Computed values

EAM (force field) predicts that the Mo-Pd compound Mo$_{2}$Pd$_{3}$ (Cmcm) has a compression modulus of 147 GPa.

PW91 gives KLaHf2O6 (P4/mmm) (at 3 GPa) an atomic volume of 13.9 A^3/atom.

DFT (PBEsol) predicts that Ba2CoWO6 (Fm-3m) has a lattice constant a of 8.033 angstrom, a mass density of 7.859 g/cm³ and an average distance from each atom to its closest neighbor of 2.133 angstrom. Measurements on it find a = 8.106 Å (cubic double perovskite, rock-salt ordered, 300 K, neutron powder diffraction).

DFT (r2SCAN) gives Cd3SeTe2 (C222) (-1.5% biaxial strain in the (100) plane) a theoretical energy band gap of 0.48 eV.

DFT (r2SCAN) predicts that TlScS$_{2}$ (thallium scandium sulfide) (P6$_{3}$/mmc) has a theoretical energy band gap of 1.14 eV. In experiments on it, the band gap is 1.51 eV (optical).

DFT (PBEsol) gives In$_{2}$NSb (P-4m2) an atomic volume of 23.6 A^3/atom.

CHGNet 0.3.0 (machine-learned potential) gives L12 LiAl$_{3}$ (under +2.25% shear between [001] and [110]) (remark: without LO-TO splitting) a maximum zone-center phonon frequency (no LO-TO splitting) of 349 cm⁻¹.

PET-MAD-S 1.6 (machine-learned potential) gives cubic molybdenum monocarbide (Fm-3m) (10 GPa) a ΔH relative to the NiAs structure type of 84.65 meV per atom.

DFT (PBEsol) gives a sheet of Al$_{2}$SeS (remark: doubtful) an ionisation energy of 6.09 eV.

PET-OMat-S (machine-learned potential) gives SnC (P63/mmc) (remark: doubtful: it includes the strain energy of another functional's geometry) a ΔE$_{f}$ of 1.28 eV per atom.

DFT (PBEsol) gives TiSi$_{3}$O$_{8}$ (P3m1) (under uniaxial strain of -1.2% in the [1-100] direction) a total energy per atom referenced to zero strain of 0.977 meV per atom and a uniaxial stress (tension positive) of -1.300 GPa.

rVV10 predicts that Cu$_{2}$HgSiO$_{4}$ (P-3m1) (remark: doubtful: it includes the strain energy of another functional's geometry) has a ΔE$_{f}$ of -0.70 eV per atom.